First-principles data

NbV3As4Te4 (C2) by DFT (PBEsol) -> DOS within ~0.4 eV of E$_F$ 0.777 states/eV per atom, degree of spin polarisation around E$_F$ 33.26 %, maximum local spin moment 0.883 μ_B, alloy formation enthalpy from the Immm parent compounds NbAsTe and VAsTe 7.446 meV atom⁻¹
Al4 Ca2 In1 Pt3 (P-4m2), neutral platinum vacancy defect ($\mathrm{v_{Pt}}$) (5-fold site), relative to the pure elements, supercell of 30 atoms by DFT (PBEsol) -> formation energy E$_f$ 3.18 eV
Cd3HgTe4 (Amm2), Ga substituting for Hg, 1 in 4 by DFT (r2SCAN) -> a-axis length 4.687 Å, length of lattice vector b 9.255 Å, cell length c 13.00 Å, mean distance between the dopant and its 4 nearest neighbours 2.739 Å, per-atom volume change ΔV/V$_0$ -0.201 %
Au1 Ge2 In3 Sr3 (10-10) surface (P-62m), 19.6 Å thin film by BLYP (remark: doubtful: it includes the strain energy of another functional's geometry) -> surface energy 0.50 J m-2
orthorhombic SrCuO$_2$ by HISS -> calculated energy band gap 0.00 eV; vs observed: band gap = 1.42 eV (single crystal, 300 K, polarized absorption)
Cd1 S2 Se1 Zn2 (11-20) surface (R3m), 5.9 Å thin film by hybrid DFT (HSE06) -> calculated E$_g$ (direct) 3.118 eV
Cr8 Mo1 (I4/mmm) by DFT (PBEsol) -> bulk modulus B 279 GPa
Na2MgAlF7 (Imma), neutral Na vacancy (4-fold site), 44-atom cell by DFT (r2SCAN) -> mean outward displacement of first-shell atoms from the defect site 0.190 Å, largest displacement magnitude among host-lattice atoms 0.204 Å
SrHgO2 (R-3m), (11-20) surface, 11.5 Å film by BLYP (remark: doubtful: it includes the strain energy of another functional's geometry) -> surface energy 0.43 J m-2
Hf3S4Te2 (P3m1), neutral Hf vacancy (site 2 of 3), 36-atom cell, from the pure elements by rev-vdW-DF2 (remark: doubtful: it includes the strain energy of another functional's geometry) -> formation energy E$_f$ 7.57 eV
ordered MgYRh$_2$Sn$_{0.5}$Si$_{1.5}$ (Cm) by PET-OMat-S (machine-learned potential) -> modulus of rigidity (Hill average) 53.41 GPa, Young's modulus E in the Hill approximation 137.0 GPa, Γ-point frequency of the computational cell's topmost phonon branch 358.8 cm⁻¹, alloy formation enthalpy from the P-3m1 parent compounds MgYRh$_2$Sn$_2$ and MgYRh$_2$Si$_2$ 4.676 meV atom⁻¹, polycrystalline Poisson's ratio ν (Hill average) 0.283, polycrystalline longitudinal sound velocity 5.195 km/s
Au1 Ta2 (Fmmm), substitutional zirconium impurity at the tantalum site ($\mathrm{Zr_{Ta}}$), 5.56% Zr-doped by hybrid DFT (HSE06) -> DOS within ~0.4 eV of E$_F$ 0.534 states/eV per atom